First-principles data

PBE+U run on Ba2EuCd3O6 (space group P6_322) finished: maximum local spin moment = 6.670 μB
DFT-PBE run on Sc3Mn3B (space group Fd-3m) finished: maximum local spin moment = 2.770 μB
DFT (r2SCAN) run on V2S3Se, two-dimensional crystal, in-plane strain: +1%, biaxial finished: maximum local spin moment = 1.103 μB, E(ε) − E(0) = 2.329 meV atom⁻¹, average in-plane stress (tensile positive) = 1.309 N/m
DFT-PBE run on Lu5Co19B6 (space group P6/mmm) finished: maximum local spin moment = 1.620 μB
PBE+U run on Li3LuV4O12 (space group P1) finished: maximum local spin moment = 0.990 μB
DFT-PBEsol run on dinickel orthosilicate spinel, -2.4% equibiaxial strain in (111) finished: maximum local spin moment = 1.560 μB, E(ε) − E(0) = 11.80 meV atom⁻¹, average of the two in-plane principal stresses (tension taken as positive) = -8.390 GPa [experiment: Ni2SiO4 (Pnma): ordered moment = 2.08 μB (for Ni, the larger of two sites' moments, at 2 K, by neutron diffraction, on a powder)]
DFT-PBE run on LaVGe3 (space group P63/mmc) finished: maximum local spin moment = 0.000 μB
PBE+U run on LiNiHfO4 (space group Cmcm) finished: maximum local spin moment = 1.570 μB
DFT (r2SCAN) run on Bi4CoAl7O18 (space group P2) finished: maximum local spin moment = 0.000 μB
DFT-PBE run on MoMn4SiC (space group Cmc2_1) finished: maximum local spin moment = 2.650 μB
DFT-PBEsol run on VTaO4 (space group I-4m2), spins alternating (001) planes finished: maximum local spin moment = 1.768 μB, energy relative to the ferromagnetically initialized configuration = 4.73 meV per V atom
RPBE run on MnSbO3 (space group R3m), -3% biaxial strain in the (0001) plane finished: maximum local spin moment = 3.673 μB
DFT (r2SCAN) run on Sr3CaMn4O12 (space group C2) finished: maximum local spin moment = 2.880 μB
AM05 run on CoMgCr4O8 (space group F-43m) (remark: not the ground state) finished: maximum local spin moment = 2.802 μB
DFT (LDA) run on gadolinium(III) oxide (space group P6/mmm) finished: maximum local spin moment = 6.904 μB
PBE+U run on Na4AgCoO4 (space group Pmn2_1) finished: maximum local spin moment = 2.930 μB